{"formula": "orthorhombic Hf2 N4 Ru1 Ti1", "sg": "Pmmm", "xc": "PET-OMat-S (machine-learned potential)", "G_H [GPa]": 110.7, "Young's modulus E in the Hill approximation [GPa]": 289.5, "isotropic Poisson ratio (VRH)": 0.308, "aggregate compressional wave velocity V_P [km s⁻¹]": 6.080, "transverse acoustic velocity v_T in polycrystalline form [km s⁻¹]": 3.202, "Debye temperature from elastic constants [K]": 482.1}
{"formula": "orthorhombic B2 N1 P1", "sg": "Cmm2", "case": "under 3 GPa pressure", "xc": "PBE+D3(BJ)", "softest optical mode frequency at q = 0 (negative if unstable) [cm-1]": 14.33}
{"formula": "CaTiCd4Sb4", "sg": "P2/m", "xc": "RPBE", "formation enthalpy [eV/atom]": -0.19}
{"formula": "cubic Al3 B1 Sb4", "sg": "P-43m", "case": "under uniaxial strain of -3% in the [001] direction", "xc": "SevenNet-0 (machine-learned potential)", "strain energy E_s [meV per atom]": 1.946, "tension-positive uniaxial stress [GPa]": -0.764}
{"formula": "trigonal Ga1 In2 N3", "sg": "P3m1", "xc": "hybrid DFT (HSE06)", "theoretical band gap [eV]": 1.02}
{"formula": "rhombohedral Fe1 Ni1", "sg": "R-3m", "xc": "DFT (r2SCAN)", "magnetic moment [Bohr magnetons per atom]": 1.73, "experiment": "Fe1 Ni1 (alloy, Fm-3m): saturation moment per atom 1.64 μB (magnetic induction)"}
{"formula": "orthorhombic Cu2 Mo2 Ni1 Ru3", "sg": "C222", "xc": "SCAN", "theoretical band gap [eV]": 0.00}
{"formula": "Cu6GaSn", "sg": "Pmm2", "case": "-1.6% biaxial strain in the (001) plane", "xc": "DFT (PBEsol)", "remark": "doubtful: the k-mesh, or the interpolation on it, may be too coarse", "density of electronic states g(E) within roughly 0.2 eV on either side of the Fermi level [states/eV per atom]": 0.275}
{"formula": "monoclinic Al1 Ga1 In2 O6", "sg": "Cm", "xc": "SevenNet-l3i5 (machine-learned potential)", "compression modulus [GPa]": 107}
{"formula": "orthorhombic Al1 As3 Ga2", "sg": "Imm2", "xc": "SevenNet-l3i5 (machine-learned potential)", "softest optical mode frequency at q = 0 (negative if unstable) [cm-1]": 80.70}
{"formula": "hexagonal Mo1 N2 V1", "sg": "P-6m2", "xc": "rSCAN", "theoretical band gap [eV]": 0.00}
{"formula": "cubic BST50 (BaSrTi2O6)", "sg": "Fm-3m", "xc": "optB86b-vdW", "theoretical band gap [eV]": 1.77, "experiment": "Ba0.5Sr0.5TiO3 (alloy, Pm-3m): optical gap 3.05 eV (film, spin-coated at 5500 rpm on Si(100), annealed 850 C, reflectance Tauc plot)"}
{"formula": "orthorhombic zirconium titanate (ZrTiO4)", "sg": "P21212", "xc": "DFT (PBE)", "a-axis length [Å]": 4.766, "unit-cell edge length b [Å]": 5.132, "unit cell dimension c [Å]": 5.704, "theoretical density [g/cm³]": 4.835, "mean nearest-neighbor separation [Å]": 1.967, "minimum distance from Zr to its nearest neighbors [Å]": 2.035, "experiment": "ZrTiO4 (orthorhombic, Pbcn): density 5.15 g/cm³ (theoretical density from unit cell)"}
{"formula": "monoclinic S2 Se3 Te3 Zn8", "sg": "Pm", "xc": "DFT (PBE)", "orientationally averaged effective hole mass (harmonic average) [m0]": 0.253}
{"formula": "orthorhombic Pb2 Se1 Sn1 Te2", "sg": "Imm2", "xc": "PBEsol0", "theoretical direct band gap [eV]": 1.097}
{"formula": "trigonal Mo1 N2 W1", "sg": "P-3m1", "xc": "PET-OMat-S (machine-learned potential)", "G_H [GPa]": 222.2, "Young's modulus E in the Hill approximation [GPa]": 550.3, "elastic stiffness coefficient c11 [GPa]": 569.0, "elastic stiffness coefficient c12 [GPa]": 225.7, "elastic stiffness coefficient c13 [GPa]": 211.5, "elastic stiffness coefficient c33 [GPa]": 736.8}
{"formula": "cubic O6 Pb2 Sn1 Ti1", "sg": "Fm-3m", "xc": "DFT (r2SCAN)", "remark": "doubtful: it includes the strain energy of another functional's geometry", "ΔE relative to Pmm2 [meV per atom]": -8.73}
{"formula": "27R-silicon carbide", "case": "ε_biax = +2% in the (0001) plane", "xc": "DFT (LDA)", "orientationally averaged effective hole mass (harmonic average) [m0]": 0.541, "experiment": "unstrained SiC (α, hexagonal, P63mc): hole mass 1 m_e"}
{"formula": "tetragonal Al2 Pt1 Rh1", "sg": "P4/mmm", "xc": "DFT (PBEsol)", "formation enthalpy [eV/atom]": -1.01}
{"formula": "S1 Se1 Sn1", "case": "2D sheet", "xc": "HSEsol", "theoretical direct band gap [eV]": 2.138}
{"formula": "Re1 Se4 Zr1", "case": "2D sheet, with the lattice vectors of MoReSe4", "xc": "vdW-DF2", "work function φ [eV]": 5.76}
{"formula": "wurtzite gallium nitride", "case": "ε_biax = +3% in the (11-20) plane", "xc": "DFT (PBEsol)", "remark": "without LO-TO splitting", "ω_max(Γ) [cm-1]": 633, "experiment": "unstrained GaN (P63mc): highest zone-centre phonon 692 cm⁻¹ (300 K, inelastic x-ray scattering)"}
{"formula": "trigonal Ge2 O5 Sc2", "sg": "P-3m1", "xc": "rVV10", "conduction-band effective mass [m0]": 0.67}
{"formula": "orthorhombic lanthanum manganite (LaMnO3)", "sg": "Pnma", "xc": "DFT (r2SCAN)", "atomic volume [Å³ per atom]": 12.0, "experiment": "volume 12.24 Å³/atom (298 K, diffraction)"}